Calculated properties

Compound & Space group & System & Theory & Remark & Result & lab value \\
\hline
ScZrOs2 & No. 225 & - & r²SCAN & - & ρ 12.67 g/cm³; energy above the convex hull of competing phases 6 meV atom⁻¹; E_coh per atom 7.04 eV atom⁻¹; D(EF) 0.49 per eV per atom & - \\
SrTiN2 & No. 129 & - & r2SCANh & - & calculated direct band gap 1.86 eV; calculated Eg (with SOC) 1.84 eV; ρ 4.71 g/cm³; energy above the convex hull of competing phases -149 meV atom⁻¹ & band gap = 1.63 eV (polycrystal, optical absorption edge) \\
CeNi5B2 & No. 71 & - & r²SCAN & - & formation energy -0.4 eV atom⁻¹ & - \\
Ba3Mo2O9 & No. 167 & - & the study of doping limits (r2SCAN, against HSE06's band edges) & - & n-type Fermi-level pinning position below the conduction band edge -0.31 eV; E_pin(p-type) − E_VBM 1.40 eV & - \\
Ca4CoO6 & No. 167 & - & r²SCAN & the magnetic order is undecided & magnetic moment 0.1 μB per atom & - \\
PdGe64 & R-3m & interstitial H & the study of a defect in HSE06 (with r2SCAN's lattice and size correction) & - & E_f(H_i⁺, EF = E_VBM) from HSE06 referenced to H2(g) 1.43 eV & - \\
BaPd2Sb2(112) surface & No. 139 & - & r²SCAN & - & surface energy γ 0.6 J/m2 & - \\
Na2Ca2(CO3)3 & Amm2 & - & r2SCAN, static, by perturbation theory & - & powder d_eff in the static limit 0.72 pm/V; largest static nonlinear optical coefficient d for parallel polarisations 1.18 pm/V & - \\
LiBa8Ag7Te8F8(100) surface & No. 119 & - & r2SCAN+rVV10 & - & surface energy γ 0.7 J/m2 & - \\
Pd3Cu2 & P4/mmm & - & r²SCAN & - & atomic volume 14 Å³/atom & - \\
Tb2OsAl4Si2 & I4/mmm & - & r²SCAN & - & ρ 6.52 g/cm³; energy above the convex hull of competing phases 12 meV atom⁻¹; D(EF) 0.37 per eV per atom & - \\
Sc5S3 & Pnma & (011) surface & r²SCAN & - & vacuum work function 3.2 eV & - \\
Sc2SbS & No. 166 & - & r²SCAN & - & rigidity modulus 53 GPa; Young's modulus E 131 GPa & - \\
ZrTi4N & No. 15 & interstitial F atom (F_i) & r²SCAN & - & interstitial fluorine binding energy 3.97 eV; ΔV on adding one F atom 4.1 Å^3; net spin moment change of the simulation cell after inserting one fluorine atom 0.00 Bohr magnetons & - \\
ZnIn4P4S(11-20) surface & No. 160 & - & r²SCAN & - & surface energy γ 0.7 J/m2 & - \\
pyrochlore samarium zirconate & - & - & HSE06 & 4f levels left out & calculated band gap Eg 4.8 eV & - \\